## RuNiAl3 (I4mm)
PBE results
a: 3.086 angstrom
c: 14.05 angstrom
crystal density: 5.976 g/cm³
⟨dNN⟩: 2.533 angstrom
minimum first-shell coordination distance d_min of Ru: 2.529 angstrom
largest Ru–ligand distance in the first coordination shell: 3.086 angstrom

## SnSi3CGe3 (Cm), +1.2% uniaxial strain along [001]
PBE results
a: 12.66 angstrom
b: 3.866 angstrom
c: 6.787 angstrom
crystal density: 4.390 g/cm³
⟨dNN⟩: 2.210 angstrom
minimum first-shell coordination distance d_min of C: 1.914 angstrom

## BaSrMnWO6 (F-43m), at 12 GPa
PBEsol results
remark: doubtful: the run may have ended in a false, metastable or unconverged electronic or spin state
a: 7.761 angstrom
crystal density: 7.952 g/cm³
⟨dNN⟩: 2.092 angstrom
minimum first-shell coordination distance d_min of O: 1.925 angstrom
largest O–ligand distance in the first coordination shell: 1.955 angstrom
volume change: -11.12 %

## Zn2PI (R3m), at 1.5 GPa
PBEsol results
a: 3.999 angstrom
c: 20.81 angstrom
crystal density: 4.990 g/cm³
⟨dNN⟩: 2.378 angstrom
minimum first-shell coordination distance d_min of Zn: 2.237 angstrom
largest Zn–ligand distance in the first coordination shell: 2.311 angstrom

## Mn2FeNi9 (Cmmm)
PBEsol results
a: 4.948 angstrom
b: 14.86 angstrom
c: 3.507 angstrom
crystal density: 8.941 g/cm³
⟨dNN⟩: 2.460 angstrom
minimum first-shell coordination distance d_min of Ni: 2.446 angstrom

## beta-Fe2PO5 (I41/amd), -1% biaxial strain in the (001) plane
PBEsol results
a: 5.281 angstrom
c: 12.59 angstrom
crystal density: 4.211 g/cm³
⟨dNN⟩: 1.724 angstrom
minimum first-shell coordination distance d_min of P: 1.535 angstrom
largest P–ligand distance in the first coordination shell: 1.535 angstrom
experimental value: unstrained Fe2PO5 (β, I41/amd): a = 5.336, c = 12.457 Å; unstrained Fe2PO5 (Pnma): density = 4.18 g/cm³ (single crystal, direct density measurement)

## RuIn3 (P42/mnm), -1.5% uniaxial strain along [110]
PBE results
a: 7.041 angstrom
c: 7.424 angstrom
crystal density: 8.042 g/cm³
⟨dNN⟩: 2.687 angstrom
minimum first-shell coordination distance d_min of Ru: 2.648 angstrom
largest Ru–ligand distance in the first coordination shell: 3.103 angstrom
experimental value: unstrained RuIn3 (P42/mnm): a = 6.995, c = 7.236 Å (powder X-ray diffraction)

## In4Ga2PAs5 (P3m1)
PBEsol results
a: 4.181 angstrom
c: 20.54 angstrom
crystal density: 5.362 g/cm³
⟨dNN⟩: 2.526 angstrom
minimum first-shell coordination distance d_min of Ga: 2.360 angstrom
largest Ga–ligand distance in the first coordination shell: 2.528 angstrom

## 2H-NbSe2 (P63/mmc), +0.5% biaxial strain in the (0001) plane
r2SCAN+D3(BJ) results
a: 3.477 angstrom
c: 12.52 angstrom
crystal density: 6.356 g/cm³
⟨dNN⟩: 2.600 angstrom
minimum first-shell coordination distance d_min of Se: 2.600 angstrom
largest Se–ligand distance in the first coordination shell: 2.600 angstrom
experimental value: unstrained NbSe2 (2H, P63/mmc): density = 6.3 g/cm³; unstrained NbSe2 (P63/mmc): a = 3.442, c = 12.547 Å

## ordered Si0.375Ge0.625 (Pm), +1% biaxial strain in the (010) plane
PBEsol results
a: 6.887 angstrom
b: 3.930 angstrom
c: 13.07 angstrom
crystal density: 4.201 g/cm³
⟨dNN⟩: 2.414 angstrom
minimum first-shell coordination distance d_min of Si: 2.372 angstrom

## Mg2SnSiN4 (I-4), -3% biaxial strain in the (001) plane
PBEsol results
a: 4.570 angstrom
c: 9.147 angstrom
crystal density: 4.372 g/cm³
⟨dNN⟩: 1.873 angstrom
minimum first-shell coordination distance d_min of N: 1.760 angstrom
largest N–ligand distance in the first coordination shell: 1.760 angstrom

## ordered Sn0.125Ge0.875 (Pmm2), +0.8% biaxial strain in the (001) plane
PBE results
a: 4.179 angstrom
b: 13.75 angstrom
c: 7.156 angstrom
crystal density: 5.067 g/cm³
⟨dNN⟩: 2.528 angstrom
minimum first-shell coordination distance d_min of Sn: 2.618 angstrom